Calculated properties

Within GW (G0W0@PBE), marcasite-type osmium diphosphide (uniaxial [010] strain of -0.8%) is found to have a calculated band-gap energy of 0.94 eV. As measured, unstrained OsP2 (Pnnm) has an optical gap of 1.2 eV (ceramic, 298 K, diffuse reflectance).
Within DFT-PBE, TiZr2VN4 (space group P4mm) is found to have a ΔHf of -1.49 eV/atom.
Within DFT (LDA), tantalum metal (Ta) (space group Im-3m) is found to have a mean atomic volume of 17.2 Å3/atom. Measurements on it find a volume of 18.01 Å³/atom (diffraction).
CrPI (space group P-6m2) was studied in RPBE, where its net spin moment equals 0.88 μB/atom.